First-principles data

Crystal & Symmetry & Case & Functional & Remark & Result & measured \\
\hline
RbGeCl$_{3}$ (rubidium germanium chloride) & Amm2, orthorhombic & - & DFT-r2SCAN & - & average volume per atom 29.2 Å³/atom & RbGeCl3 (P21/m): volume 30.86 Å³/atom (diffraction) \\
scheelite-type barium molybdate & I4$_{1}$/a, tetragonal & - & DFT-HSE06 & - & calculated bandgap 5.71 eV & optical gap 4.3 eV (scheelite, powder, solid-state synthesis at 900 C, crystallite size 154 nm, UV-Vis absorption) \\
C$_{2}$N$_{2}$O & Cmce, orthorhombic & - & HSE06+D3 & doubtful: two programs disagree under rVV10 & c lattice constant 12.68 angstrom & - \\
Cu2GaFeO4 & P-6m2 & +0.75% shear strain between [1-100] and [0001] & DFT-HSE06 & - & largest local magnetic moment (spin contribution) 4.172 Bohr magnetons; E$_{strain}$ 0.052 meV/atom; shear stress 0.197 GPa & - \\
SrAg2GeS4 & Pmn21 & - & SCAN & - & hole conductivity effective mass (directional harmonic mean) 0.964 m₀ & - \\
SrPdIn$_{3}$Ga & Cm, monoclinic & uniaxial strain ε = -1% along [010] & DFT-r2SCAN & - & calculated bandgap 0.00 eV & - \\
FeIr3 & I4/mmm & - & SevenNet-l3i5 (machine-learned potential) & - & average volume per atom 13.7 Å³/atom & - \\
MgGaF$_{5}$ & C2/c, monoclinic & (100) plane strained biaxially by -2.4% & DFT-r2SCAN & - & electron band mass 0.58 m₀ & - \\